Calculated properties

1. Ni2GeSi (Pmc2_1, orthorhombic): GGA-PBE density of states within about 0.2 eV of the Fermi energy 0.283 states/eV per atom
2. CdSnSSe (R3m, rhombohedral), fixed SnGeSSe cell: MACE-MPA-0 (machine-learned potential) (remark: without LO-TO splitting) highest optical phonon frequency at Γ 185 cm⁻¹
3. Ti2SiGe (C2/m, monoclinic): GGA-PBEsol density of states within about 0.2 eV of the Fermi energy 0.535 states/eV per atom, ⟨vF⟩ 3.399 10⁵ m/s
4. ScLuLa2O6 (P-6m2, hexagonal), fixed Y2LuScO6 cell: GGA-PBEsol εs 17.6
5. HgCd2SeTe2 (P3m1, trigonal): PET-OMat-S+D3(BJ) (machine-learned potential) c44 10.98 GPa, polycrystalline Poisson's ratio ν (Hill average) 0.361, longitudinal acoustic velocity (polycrystalline average) 3.043 km/s, transverse wave speed cT in a polycrystalline solid 1.418 km/s, Debye temperature (elastic) 148.5 K
6. LiCaAlF6 (P312): PET-MAD-S 1.6 (machine-learned potential) atomic volume 11.6 A^3/atom [experiment: LiCaAlF6 (P-31c): volume 11.63 Å³/atom (diffraction)]
7. C15 Pt2Y: GGA-PBE density of states within about 0.2 eV of the Fermi energy 0.581 states/eV per atom
8. Cd2B2O5 (P-1, triclinic), (010) plane strained biaxially by +1.5%: GGA-PBE me* 0.43 m_0
9. K2LiAs (P63/mmc): GGA-PBEsol (remark: without LO-TO splitting) highest optical phonon frequency at Γ 279 cm⁻¹
10. CdAg (Fd-3m, cubic): GGA-PBEsol density of states within about 0.2 eV of the Fermi energy 0.251 states/eV per atom, ⟨vF⟩ 14.83 10⁵ m/s
11. Ta3CN2 (Amm2, orthorhombic), -3.6% equibiaxial strain in (001), other strain components zero: GGA-PBEsol average nearest-neighbor distance ⟨dNN⟩ 2.046 Å, shortest C–X distance (X in the first shell) 2.050 Å, first-shell C bond distance (max.) 2.111 Å
12. Ti2PbBaO6 (Amm2, orthorhombic): MACE-MPA-0 (machine-learned potential) atomic volume 13.3 A^3/atom
13. W2C (P-31m, trigonal), (0001) plane strained biaxially by -1.5%: PET-OMAD-S (machine-learned potential) atomic volume 12.2 A^3/atom
14. AsGa2BN4 (Pm, monoclinic): GGA-PBE atomic volume 10.6 A^3/atom
15. PtFeSi4 (R-3m, rhombohedral): r2SCAN meta-GGA ΔHf -0.32 eV per atom
16. ZnCdO2 (P3m1, trigonal), [0001] axis strained uniaxially by -3%: GGA-PBEsol total energy per atom referenced to zero strain 4.079 meV/atom, uniaxial tensile stress (negative in compression) -2.865 GPa
17. Mg2Na4SeS3 (Pmm2, orthorhombic): LAK theoretical band-gap energy 3.34 eV
18. AlGaNP (P3m1, trigonal): PET-OMat-S (machine-learned potential) c44 42.78 GPa
19. CeLaO3 (P3m1, trigonal): PBEsol+D3(BJ) max. atomic spin moment ms 0.780 μ_B
20. Ta3NaO8 (Pmmn, orthorhombic), +2.4% uniaxial deformation along [010], cell otherwise fixed: HSE06@PBE theoretical Eg^dir 5.077 eV
21. NbTaAg2O6 (R-3, rhombohedral): SCAN (remark: doubtful: it includes the strain energy of another functional's geometry) ΔHf -2.17 eV per atom
22. Ti3V2N5 (R-3m), at 10 GPa: AM05 (remark: doubtful) density of states within about 0.2 eV of the Fermi energy 0.490 states/eV per atom
23. spinel Sc2CdS4: optB88-vdW hole effective mass (harmonic mean over directions) 0.444 m_0
24. CdSb (Fm-3m, cubic): r2SCAN meta-GGA density of states within about 0.2 eV of the Fermi energy 0.535 states/eV per atom, ⟨vF⟩ 10.51 10⁵ m/s
25. HfTiI8 (C2): GGA-PBE theoretical band-gap energy 0.98 eV
26. SnZnCdGeO6 (R3, rhombohedral), shear strain of +5.4% between the [0001] and [1-100] directions: GGA-PBE (remark: doubtful) hole effective mass (harmonic mean over directions) 2.362 m_0
27. GeSi7 (P-4m2), -2% biaxial strain in the (001) plane: PET-MAD-S 1.6 (machine-learned potential) total energy per atom referenced to zero strain 7.822 meV/atom, avg. in-plane stress (+ = tension) -3.134 GPa
28. SiGe (Pmma, orthorhombic), (100) plane strained biaxially by -1.2%: GFN1-xTB (tight binding) (remark: without LO-TO splitting) highest optical phonon frequency at Γ 441 cm⁻¹ [experiment: Si0.5Ge0.5 (diamond-type random alloy, Fd-3m): highest zone-centre phonon 490 cm⁻¹ (film, 300 K, Raman scattering)]
29. Co9Ta2Ti (P4/mmm, tetragonal): EAM (force field) minimum optical phonon frequency ω_min at the Γ point (imaginary modes negative) 83.35 cm⁻¹
30. Fe3PtNi4 (R-3m): EAM (force field) c44 49.31 GPa
31. VWHfC3 (P3m1, trigonal): r2SCAN+SOC density of states within about 0.4 eV of the Fermi energy 0.428 states/eV per atom
32. GaYN2 (R-3m, rhombohedral): PET-MAD-S 1.6 (machine-learned potential) atomic volume 11.9 A^3/atom